DFT results

At the DFT-PBE level, tetragonal InN3ScY (space group I4mm, tetragonal) shows an average volume per atom of 13.2 Å³ per atom.
At the Tersoff (force field) level, Si (space group Ia-3) shows an average volume per atom of 18.3 Å³ per atom. Experiment gives it a volume of 18.26 Å³/atom (diffraction).
At the PET-MAD-S 1.6 (machine-learned potential) level, rhombohedral AgCuLi4P2 (space group R3m, rhombohedral) shows a bulk modulus of 64 GPa.
At the DFT-r2SCAN level, orthorhombic ordered Hf0.4Ti0.6N (space group Immm, orthorhombic) (+1.6% (001) biaxial strain) shows a first-shell Hf bond distance (max.) of 2.251 angstrom and a strain along the (001) plane normal of -1.015 %.
At the DFT-PBEsol level, TaPtGe (space group P4/nmm) (at 6 GPa) shows a DOS near E_F (about ±0.2 eV) of 0.647 states/eV per atom.
According to DFT-PBE, a 2D sheet of Sb2Te3 has an in-plane ⟨Y_2D⟩ of 59.77 N/m.
At the PET-OMAD-S (machine-learned potential) level, orthorhombic CN4Nb3Ti2 (space group Immm, orthorhombic) (-1.2% (010) biaxial strain) shows an average volume per atom of 10.0 Å³ per atom.
At the DFT-r2SCAN level, GaAl2N3 (space group P3m1) (+4.5% shear strain between [11-20] and [1-100]) (remark: doubtful) shows a harmonic mean of the directional hole effective masses of 0.606 m0.
According to DFT-PBEsol, GaAl6N7 (space group R3m) (+1% biaxial strain in the (0001) plane, other dimensions held) has a harmonic mean of the directional hole effective masses of 0.731 m0, a ΔE vs. the undeformed cell of 3.232 meV per atom and a mean in-plane stress σ_∥ (positive = tensile) of 4.956 GPa.
According to DFT-PBEsol, rhombohedral ordered MgSn0.5Si0.5O3 (space group R3, rhombohedral) (under uniaxial strain of -1.5% in the [0001] direction) has a mean transverse strain ε_trans of 0.242 %.
At the DFT-PBE level, PtWTe4 (space group P2/m) shows a DOS near E_F (about ±0.2 eV) of 0.615 states/eV per atom.
At the DFT-PBE level, monoclinic AlN6Sc5 (space group C2/m, monoclinic) (under uniaxial strain of +1% in the [100] direction) (remark: doubtful: the gap is so narrow that the bands may be inverted) shows an electron effective mass m* of 0.26 m0.
According to DFT-PBEsol, tetragonal Cd2GeV (space group P4/mmm, tetragonal) has a density ρ of 8.270 g/cm³, an average nearest-neighbor distance ⟨d_NN⟩ of 2.784 angstrom, a unit-cell parameter a of 3.937 angstrom, a lattice parameter c of 4.513 angstrom and a mean distance between the cadmium site and the 12 closest atoms of 2.924 angstrom.
According to DFT-PBE, a sheet of PdTaNbS6 (+1.5% uniaxial strain along a shortest lattice vector) has a unit-cell parameter a of 3.331 angstrom, a unit-cell edge length b of 18.24 angstrom, an average nearest-neighbor distance ⟨d_NN⟩ of 2.416 angstrom, a geometric thickness (center to center of the outermost atoms) of 3.640 angstrom, a shortest S–X distance (X in the first shell) of 2.343 angstrom and a first-shell S bond distance (max.) of 2.621 angstrom.
According to DFT-PBEsol, trigonal AgAlCu (space group P3m1, trigonal) has a unit-cell parameter a of 2.808 angstrom, a lattice parameter c of 6.387 angstrom, a density ρ of 7.554 g/cm³, an average nearest-neighbor distance ⟨d_NN⟩ of 2.598 angstrom, a shortest Cu–X distance (X in the first shell) of 2.538 angstrom and a first-shell Cu bond distance (max.) of 2.808 angstrom.
According to PET-OMAD-S (machine-learned potential), hexagonal SnTi6Zn (space group P-6m2, hexagonal) has a bulk modulus of 117 GPa.
According to PET-OMAD-S+D3(BJ) (machine-learned potential), rhombohedral ordered CoGe0.25Si0.75 (space group R3, rhombohedral) (under 12 GPa) has an average volume per atom of 10.1 Å³ per atom.
According to optB88-vdW, rhombohedral ordered Sc0.5Al0.5N (space group R-3m, rhombohedral) has a harmonic mean of the directional hole effective masses of 0.495 m0.
At the DFT-PBEsol level, trigonal HfMoN2 (space group P-3m1, trigonal) (+1.6% (11-20) biaxial strain) shows a calculated bandgap energy of 0.00 eV.
At the DFT-r2SCAN level, orthorhombic LaOS (space group Cmce, orthorhombic) (-2.25% (001) biaxial strain) shows a ΔE vs. the undeformed cell of 11.09 meV per atom and a mean in-plane stress σ_∥ (positive = tensile) of -4.051 GPa.
According to DFT-PBE, hexagonal BrLi (space group P63/mmc, hexagonal) has a density ρ of 3.463 g/cm³, an average nearest-neighbor distance ⟨d_NN⟩ of 2.751 angstrom, a unit-cell parameter a of 3.860 angstrom, a lattice parameter c of 6.455 angstrom and a mean distance between the bromine site and the 6 closest atoms of 2.751 angstrom. Experimentally, BrLi (Fm-3m) has a density of 3.464 g/cm³ (298 K, given as specific gravity).
At the AM05 level, tetragonal ordered PbHf0.5Ti0.5O3 (space group P4mm, tetragonal) (remark: doubtful) shows an electron effective mass m* of 0.96 m0.
At the DFT-PBEsol level, a 2D sheet of InSScTe2 (remark: doubtful) shows an EA of 4.68 eV.
According to DFT (LDA), tetragonal ordered ZrGe0.5Si0.5O4 (space group P-4m2, tetragonal) (+3% (100) biaxial strain) has an average volume per atom of 24.6 Å³ per atom.